Computed values

Hf2Zr2C3N (R-3m, no. 166) ((0001) plane strained biaxially by +1.2%) was studied in LDA, where its density of states N(E) averaged over approximately EF ± 0.2 eV equals 0.164 states/eV per atom. cubic PbZrO3 (Pm-3m) was studied in SevenNet-l3i5 (machine-learned potential), where its mean atomic volume equals 15 Å3/atom. As measured, PbZrO3 (Pbam) has a volume of 14.25 Å³/atom (300 K, diffraction). fluorite hafnium dioxide was studied in LAK, where its Voigt-Reuss-Hill Poisson ratio ν_VRH equals 0.305, its polycrystalline longitudinal elastic wave velocity vl equals 6.305 km/s, its shear sound speed (polycrystalline) equals 3.337 km/s and its elastic-constant Debye temperature TD equals 501.2 K. When HfO2 (P21/c) is measured, the Debye temperature is 484 K (polycrystal, from elastic constants, from sonic-resonance elastic moduli). When HfO2 (phase not stated) is measured, the Poisson's ratio is 0.25 (bulk value). Within PBE, B2 ruthenium aluminide is found to have a density of states N(E) averaged over approximately EF ± 0.2 eV of 0.820 states/eV per atom and an avg. Fermi velocity vF of 5.413 10⁵ m/s. Within LDA, LuHf2Zr (Pmm2) is found to have a formation energy from the elements of 0.0 eV per atom. Within rVV10, AlB5As6 (P-62m) is found to have a harmonic average of the effective mass of holes over crystal directions of 0.544 mₑ. molybdenum rhenium sulfide (MoReS4) (Pmma, no. 51) (uniaxial [010] strain of +3%) was studied in PBE+D3(BJ) (remark: doubtful), where its density of states N(E) averaged over approximately EF ± 0.4 eV equals 0.460 states/eV per atom. lanthanum yttrium oxide (La5YO9) (P3m1, no. 156) was studied in PBE, where its calculated band-gap energy equals 3.8 eV. CABB (Cs2AgBiBr6) (P4/mmm, no. 123) (uniaxial [100] strain of +4.5%) was studied in PET-OMAD-S (machine-learned potential), where its mean atomic volume equals 37 Å3/atom. holmium manganese silicide (Ho2Mn4Si5) (Ibam, no. 72) was studied in PBE, where its formation energy from the elements equals -0.5 eV per atom. titanium niobium oxide (TiNbO4) (I-4m2, no. 119) ((001) plane strained biaxially by +3.6%) was studied in PBEsol, where its total magnetic moment per atom equals 0.1 Bohr magnetons per atom. InGaP2 (Pmn21) (-1% uniaxial strain along [100]) was studied in PBEsol, where its CBM effective mass equals 0.08 mₑ. Experiment gives InGaP2 (alloy, F-43m) an electron mass of 0.092 m_e (film, optically detected cyclotron resonance).